Simulation summary

PdFe [Pm-3m], on the lattice of CoFe by GGA-PBEsol (remark: doubtful) → degree of spin polarisation around E$_F$ -72.35 %
Pd$_6$GeSi$_2$ [P-62m] by LDA → density of states within about 0.2 eV of the Fermi energy 0.220 states/eV per atom
Al$_3$PAsSb [Cm] by GGA-PBE → softest optical mode frequency at q = 0 (negative if unstable) 77.86 1/cm
WVO$_4$ [Cmmm], +1% uniaxial strain along [010] by PET-OMat-S (machine-learned potential) (remark: doubtful: it relaxed to a cell whose proportions differ from the given one's by over 8%) → strain energy 1.017 meV per atom, stress along the uniaxial loading direction (positive for tension) 2.816 GPa
SnSi$_3$O$_8$ [C2/m] by LDA → average electron effective mass 0.39 m_e
Ti$_4$ZnSnN$_2$ [P-6m2] by GGA-PBE (remark: doubtful: it includes the strain energy of another functional's geometry) → formation energy from the elements -1.02 eV per atom
CoAgCu$_2$ [C2/m], +3% biaxial strain in the (001) plane by LDA → total magnetic moment per atom 0.38 μB per atom
LuV$_2$Zn$_9$ [I4$_1$/amd] by GGA-PBE → maximum local spin moment 1.680 μ_B
MgZn3S4 [Pmm2], +2% biaxial strain in the (001) plane by LDA → atomic volume 20.0 Å3/atom
SrTiO$_3$ [Amm2], +0.8% uniaxial strain along [100] by GW (G0W0@PBE) (remark: doubtful: the cell may not be fully relaxed) → calculated energy band gap 3.36 eV [experiment: SrTiO3 (perovskite): band gap = 3.2 eV (n-type anode, band-gap light photon energy)]
CsPbBr$_2$Cl [P4/mmm], +2% biaxial strain in the (110) plane by HSE → calculated minimum vertical band gap 1.972 eV [experiment: unstrained CsPbBr2Cl (alloy, Pnma): band gap = 2.59 eV]
Sb8Se6Te5S, sheet, +3% biaxial strain in its plane by HSE06@PBE → calculated energy band gap 0.88 eV
Ta3NbP4 [P3m1] by GGA-PBE (remark: doubtful) → density of states within about 0.2 eV of the Fermi energy 0.423 states/eV per atom
scheelite-type PbWO$_4$ by PBE0@PBE → calculated minimum vertical band gap 5.351 eV [experiment: optical gap = 4.3 eV (exciton peak from polarized reflectivity)]
SrCaC2O6 [Pmc21], +2.25% biaxial strain in the (001) plane, other dimensions held by r²SCAN → calculated minimum vertical band gap 5.401 eV
WMo$_3$S$_6$Se$_2$ [P3m1], +4.5% biaxial strain in the (0001) plane by PBE+D3(BJ) → strain energy 54.42 meV per atom, mean in-plane stress (negative in compression) 10.27 GPa